DFT results

## Ni₂ZnCdF₈ [Cmmm, No. 65]
r2SCAN+U results
computed bandgap energy: 4.2 eV

## Zn₂KRbAs₂ [P-3m1, No. 164]
HSE06 results
computed bandgap energy: 1.2 eV

## CrAg₃Br₂F₆ [P-1, No. 2]
HSE06 results
computed bandgap energy: 0.0 eV

## CuNdSi [P6₃/mmc, No. 194]
HSE06 results
remark: 4f levels left out
computed bandgap energy: 0.0 eV

## V₂DyK₃O₈ [P-3m1, No. 164]
GW (G0W0 from r2SCAN) results
remark: 4f levels left out
computed bandgap energy: 6.0 eV

## UCdNa₂S₄ [P2/m, No. 10]
HSE06 results
computed bandgap energy: 2.6 eV

## Sc2SnO [Pnma]
r2SCAN results
computed bandgap energy: 0.0 eV

## BaMgCdBi2 [P3m1]
HSE06 results
computed bandgap energy: 0.2 eV

## Ba3H5I [Cmcm]
HSE06 results
computed bandgap energy: 3.5 eV

## Au₂Y₂Si₃ [Cmcm, No. 63]
r2SCAN results
computed bandgap energy: 0.0 eV

## Cr₃W₂Si [R-3m, No. 166]
r2SCAN results
computed bandgap energy: 0.0 eV

## Co₂Ta₄C [Fd-3m, No. 227]
r2SCAN results
computed bandgap energy: 0.0 eV

## Y₈PTe₃Se₃ [R-3m, No. 166]
r2SCAN+rVV10 results
computed bandgap energy: 0.0 eV

## SnRhF₆ [P-1, No. 2]
r2SCAN results
computed bandgap energy: 1.1 eV

## W3MoTe2Se6 [P-6m2]
HSE06 results
computed bandgap energy: 1.1 eV

## MnV2O4 [P21/c]
HSE06 results
computed bandgap energy: 2.6 eV

## WVN [P4/nmm, No. 129]
HSE06 results
computed bandgap energy: 0.0 eV

## Mn2IBr2F [P3m1]
r2SCAN+U+rVV10 results
computed bandgap energy: 2.2 eV

## Sn7Te10 [R-3m]
HSE06 results
computed bandgap energy: 0.0 eV

## UFeCl₆ [C2/m, No. 12]
r2SCAN+U+rVV10 results
computed bandgap energy: 1.0 eV

## Mo₁₀Na₆O₃₃ [P-1, No. 2]
HSE06 results
computed bandgap energy: 4.4 eV

## Mg(VO)2(PO4)2 [C2/m]
HSE06 results
computed bandgap energy: 3.7 eV

## Na₂Si₂S₅ [Cmcm, No. 63]
HSE06 results
computed bandgap energy: 4.6 eV

## FrPbBiCl6 [P312]
HSE06 results
computed bandgap energy: 4.5 eV

## Mg₂Y₃Sb₃O₁₄ [R-3m, No. 166]
HSE06 results
computed bandgap energy: 4.9 eV

## KRa2IO6 [Fm-3m]
HSE06 results
computed bandgap energy: 4.7 eV

## BiYO₃ [R3c, No. 161]
HSE06 results
computed bandgap energy: 4.3 eV
lab value: BiYO3 (defective fluorite-type cubic, Fm-3m): smallest direct gap = 3.6 eV (film, spectroscopic ellipsometry and optical transmission)

## Bi₂SnPt₂ [P2₁/m, No. 11]
HSE06 results
computed bandgap energy: 0.0 eV

## FeK₂CsH₆ [I4/mmm, No. 139]
HSE06 results
computed bandgap energy: 3.1 eV

## KNa2SbF6 [R3]
HSE06 results
computed bandgap energy: 5.9 eV

## AlPtHf₄ [I422, No. 97]
r2SCAN results
computed bandgap energy: 0.0 eV

## NiRb₃O₂ [P4₁2₁2, No. 92]
r2SCAN results
computed bandgap energy: 0.8 eV